Computed values

Compound	Space group	System	Method	Result	expt.
Bi1 Na1 Te2	#166	-	HSE06 hybrid DFT	calculated minimum direct band gap 1.860 eV	-
Mo2 S7 Se1 W2	#156	-	SCAN0	calculated minimum direct band gap 2.643 eV	-
wurtzite ZnS	#186	shear strain of +6.75% between the [0001] and [11-20] directions	HSE06 hybrid DFT	calculated minimum direct band gap 3.172 eV	unstrained ZnS (2H, P63mc): band gap = 3.91 eV (2 K, gap at Gamma)
Cd3 Se1 Te5 Zn3	#8	at the lattice parameters of Pb3Zn3Te5Se	HSE06 hybrid DFT	calculated minimum direct band gap 1.369 eV	-
1T-HfS2	#164	shear strain of +1.2% between the [1-100] and [11-20] directions	HSE06+D3(BJ)	calculated minimum direct band gap 2.805 eV	-
matlockite-type BaFI	-	-	GGA-PBEsol	calculated minimum direct band gap 3.759 eV	-
Cd1 Mg2 Se5 Zn2	#160	+1.5% equibiaxial strain in (0001), other strain components zero	HSE06 hybrid DFT	calculated minimum direct band gap 2.139 eV	-
ilmenite-type CaSnO3	-	uniaxial strain ε = -1% along [11-20]	CAM-B3LYP	calculated minimum direct band gap 8.260 eV; elastic strain energy 0.766 meV/atom; uniaxial tensile stress (negative in compression) -1.830 GPa	-
F6 Ni1 Sr1	#166	under biaxial strain of -3% in the (11-20) plane	HSE06 hybrid DFT	calculated minimum direct band gap 3.776 eV	-
H6 Ir1 Pb1 Rb1	#156	at the lattice parameters of CsPbIrH6	HSE06 hybrid DFT	calculated minimum direct band gap 3.054 eV	-
AlN	F-43m	-3% uniaxial strain along [110], other dimensions held	HSEsol	calculated minimum direct band gap 5.759 eV; elastic strain energy 13.21 meV/atom; uniaxial tensile stress (negative in compression) -14.06 GPa	AlN (F-43m): smallest direct gap = 5.93 eV (film, spectroscopic ellipsometry)
ordered Mg0.5Zn0.5O	#160	under biaxial strain of +1.2% in the (10-10) plane	evGW0@r2SCAN	calculated minimum direct band gap 3.952 eV	Mg0.5Zn0.5O (alloy, P63mc): band gap = 4.5 eV (film)